We ran r²SCAN+U on CaNi2PdO6 (space group Cmmm, orthorhombic) and found that its volume is 10.4 A^3/atom. When LuWB4 (space group Pbam) is calculated with DFT (r2SCAN), the volume is 10.2 A^3/atom. When MnV2F6 (space group C2/m, monoclinic) (temperature: 300) is calculated with r²SCAN+U (remark: without scattering by spins), the r2SCAN+U Boltzmann-transport lattice thermal conductivity κ_l along the highest-κ direction at 300 K is 13.48 W/(m K), the average κ_L at 300 K without isotope scattering (r2SCAN+U, phonon BTE) is 7.96 W/(m K), the κ_L along a at 300 K (BTE, r2SCAN+U) is 5.88 W/(m K), the κ_lat,b (300 K, BTE, r²SCAN+U) is 13.48 W/(m K) and the κ_ph ∥ c (300 K, BTE, r2SCAN with Hubbard U) is 4.87 W/(m K). We ran hybrid DFT (HSE06) on KLaW2O8 (space group I-4, tetragonal) and found that its theoretical energy gap is 5.63 eV. When a (001)-oriented surface of LiCu5V2S8 (space group P-42m, tetragonal) is calculated with DFT (r2SCAN), the ionization energy is 3.61 eV. When a (100)-oriented surface of MnGeO4 (space group Cmmm, orthorhombic) is calculated with DFT (r2SCAN), the specific surface energy is 1.29 J m-2. We ran hybrid DFT (HSE06) on IrZnGa (space group Fdd2, orthorhombic) and found that its theoretical energy gap is 0.00 eV. We ran DFT (r2SCAN) on a (100)-oriented surface of Sr2Rh (space group I4/mcm, tetragonal) and found that its E_vac − E_F is 2.39 eV. We ran DFT (r2SCAN) on Cu6AgZn6 (space group I4/mmm, tetragonal) and found that its Fermi velocity (RMS average) is 12.21 10⁵ m/s. We ran DFT (r2SCAN) on HfTi5N6 (space group C2/m, monoclinic) and found that its electrical resistivity at 300 K is 23.1 μΩ cm. As measured, SnO2 (Pbcn) has a band gap of 3.74 eV (film, optical transmission). When alpha-PbO2-type SnO2 (space group Pbcn, orthorhombic) is calculated with G0W0 with spin-orbit coupling, the theoretical energy gap is 3.60 eV. When ThCuPSe (space group P3m1, trigonal) is calculated with DFT (r2SCAN), the net magnetization is 0.00 μB per atom. We ran r²SCAN+D4 with independent particles and HSE06's gap, where absorption reaches 1 per μm on ordered GeSe0.5S0.5 (space group P2_1/m, monoclinic) (remark: by direct transitions alone, 0.25 eV above the indirect gap) and found that its photon energy at α = 1 × 10⁴ cm⁻¹ is 1.78 eV. We ran r²SCAN+U on SrCeV2O8 (space group P2_1/c, monoclinic) and found that its bulk modulus B_0 is 86 GPa. We ran DFT (r2SCAN) on a (10-11)-oriented surface of LiAuGe2Cl6 (space group R-3, rhombohedral) and found that its specific surface energy is 0.04 J m-2. When KNaAl2Sb8 (space group Pmn2_1, orthorhombic) (temperature: 600, carriers: electrons, doping: 19) is calculated with DFT (r2SCAN), the ratio of POP to total scattering rate for electrons in the pristine crystal at T = 600 K is 80 %, the polar optical phonon scattering rate of electrons in the pure crystal at 600 K is 55.8 per ps, the AMSET n-type conductivity at 600 K for n = 10¹⁹ cm⁻³ is 113 S/cm, the deformation potential Ξ of the conduction band is 3.6 eV and the high-frequency dielectric constant used as input to AMSET is 12.3. When a (114)-oriented surface of Ba3Ag4Ga4 (space group Immm, orthorhombic) is calculated with DFT (r2SCAN), the E_vac − E_F is 3.02 eV. When a (101)-oriented surface of ZnB12C2 (space group Imma, orthorhombic) is calculated with DFT (r2SCAN), the specific surface energy is 1.81 J m-2. When NaLiC12 (space group P6/mmm) is calculated with DFT (r2SCAN), the crystallographic density D_x is 2.21 g/cc, the decomposition energy ΔE_d (compound minus competing phases) is 9 meV/atom, the cohesion energy is 6.72 eV atom⁻¹ and the DOS at the Fermi level is 0.17 per eV per atom. Experiment gives Cr2S3 (R-3) a band gap of 0.98 eV (powder, UV-Vis absorption). We ran hybrid DFT (HSE06) on rhombohedral Cr2S3 (space group R-3, rhombohedral) and found that its theoretical energy gap is 1.34 eV. When ordered CuSe0.5S1.5 (space group P2_1, monoclinic) is calculated with r²SCAN+rVV10, the shear modulus μ is 37 GPa and the elastic modulus is 98 GPa. When HfTiO4 (space group P2/c) is calculated with hybrid DFT (HSE06), the net magnetization is 0.00 μB per atom. We ran DFT (r2SCAN) on the (10-12) surface of Cr3Tc2C4 (space group P63/mmc) (no spin) and found that its E_vac − E_F is 4.65 eV. When ZnBe5O6 (space group P31m, trigonal) (temperature: 300) is calculated with hybrid DFT (HSE06), the lattice thermal cond. κ_latt ∥ c (T = 300 K, HSE06, Boltzmann eq.) is 47.00 W/(m K). When Zn3Al2Si7Se4 (space group P-4m2, tetragonal) is calculated with DD-r²SCANH with spin-orbit coupling, the bandgap difference (lowest direct − fundamental, DD-r2SCANH) is 0.00 eV. We ran Boltzmann equation in PET-OMat, on a structure that the potential relaxed and DFT didn't on NiSeO4 (space group Cmcm) (temperature: 300) and found that its mean phonon thermal conductivity κ_ph at 300 K from the Peierls-Boltzmann equation with a learned interatomic potential is 7.91 W/(m K), its phonon thermal conductivity in the direction of highest conductivity at 300 K from Boltzmann transport calculations with an ML potential is 9.57 W/(m K), its MLIP-BTE phonon thermal conductivity at 300 K, minimised over all directions is 6.57 W/(m K), its highest-to-lowest directional ratio of lattice thermal conductivity κ_l at 300 K obtained by solving the BTE with a machine learning potential (MLP) is 1.46, its mean phonon thermal conductivity κ_ph at 300 K for isotopically pure material (Boltzmann transport, machine-learned force field) is 8.03 W/(m K) and its mean frequency-normalised phonon linewidth at 300 K from MLIP-based Boltzmann transport is 2.00 %. We ran hybrid DFT (HSE06) on ordered Ga0.5Al0.5N (space group R3m, rhombohedral) and found that its theoretical energy gap is 4.01 eV. When WTeSe (space group P6_3mc, hexagonal) (carriers: holes) is calculated with PBEsol, with HSE06's band energies, the hole mobility μ_h along the most favorable axis, calculated with full matrix elements is 410 cm²/Vs, the in-plane hole mobility (basal plane) is 410 cm²/Vs, the hole mobility parallel to the c axis of a uniaxial crystal is 180 cm²/Vs, the hole weighted mobility μ_w (mobility × DOS mass^(3/2)) is 220 cm²/Vs, the hole momentum relaxation time is 140 fs and the p-type Seebeck coefficient magnitude predicted by that model for 10¹⁸ carriers/cm³ is 420 uV/K. When chalcopyrite ZnGeP2 (space group I-42d, tetragonal) is calculated with DFT (r2SCAN), the net magnetization is 0.00 μB per atom. When NaSrTaWO6 (space group P4mm, tetragonal) is calculated with DFT (r2SCAN), the shear modulus μ is 98 GPa and the elastic modulus is 254 GPa. We ran HSEsol on TlGa3Al4I16 (space group P2, monoclinic) and found that its theoretical energy gap is 3.68 eV. When SrRhAl4Si2 (space group P4/mmm) is calculated with DFT (r2SCAN), the shear modulus μ is 59 GPa and the elastic modulus is 148 GPa.